DFT results

orthorhombic antimony selenide [Pnma] / r2SCAN+rVV10, corrected for spin-orbit coupling / heat of formation: -0.28 eV/atom; vs observed: formation enthalpy -127.9 kJ/mol (powder, 298.15 K, direct-synthesis block calorimetry)
BiO$_8$Se$_2$V [P2$_1$/c] / PBEsol / cell volume per atom: 13.7 A^3/atom; vs observed: volume 13.71 Å³/atom (293 K, diffraction)
BiP$_2$S$_7$Tl$_2$ [C2/c] / HSE06+D3 (remark: D3 may have made this false) / heat of formation: -0.46 eV/atom
YbCl2 [Pbca] / LAK / cell volume per atom: 25.3 A^3/atom; vs observed: volume 25.61 Å³/atom (diffraction)
olivine-type beryllium aluminate / HSE06+D3 / K$_0$: 247 GPa; vs observed: bulk modulus 242 GPa (high-pressure X-ray diffraction)
Hg$_3$Se$_4$Tl$_2$ [C2/c] / PBE / unit-cell parameter a: 12.615 angstrom / lattice parameter b: 6.973 angstrom / unit-cell edge length c: 14.160 angstrom / beta: 113.38 °
ErCl3 [C2/m] / PBE+D3 / heat of formation: -2.43 eV/atom; vs observed: formation enthalpy -998.7 kJ/mol (298 K)
iodargyrite (silver iodide) / PBE+D3 / K$_0$: 31 GPa; vs observed: bulk modulus 24 GPa (β)
fcc cesium / LDA / unit-cell parameter a: 7.278 angstrom
B2 IrZr / r2SCAN / cohesive energy E$_{coh}$: 7.25 eV/atom
PbHfO3 [Pbam] / r2SCANh / rigidity modulus μ of the isotropic aggregate: 80.5 GPa / isotropic Young's modulus: 202 GPa / Poisson's ratio (polycrystalline average): 0.253 / stiffness matrix element C11: 202 GPa / stiffness matrix element C12: 86.7 GPa / stiffness matrix element C13: 64.6 GPa
rock-salt barium oxide / PET-MAD (a learned potential that was trained on r2SCAN), at its own relaxed structure and not DFT's / heat of formation: -2.79 eV/atom; vs observed: formation enthalpy -548 kJ/mol (quoted experimental value)
Be (beryllium) [P6$_3$/mmc] / LDA / cell volume per atom: 7.5 A^3/atom; vs observed: volume 8.11 Å³/atom (diffraction)
EuGa2Se4 [Fddd] / r2SCAN / lattice parameter b: 21.354 angstrom / unit-cell edge length c: 21.621 angstrom; vs observed: a = 12.736, b = 21.336, c = 21.579 Å (diffraction, on the paper's own axes)
Cu$_2$RbS$_4$V [Ama2] / r2SCAN+rVV10 / unit-cell parameter a: 7.301 angstrom / lattice parameter b: 18.083 angstrom / unit-cell edge length c: 5.365 angstrom; vs observed: a = 7.382, b = 18.187, c = 5.413 Å (293 K, diffraction, on the paper's own axes)
beta-sodium borohydride [P4$_2$/nmc] / r2SCANh / heat of formation: -0.39 eV/atom; vs observed: NaBH4 (Fm-3m): formation enthalpy -189 kJ/mol (298.15 K, quoted from the HSC 5.1 thermochemical database)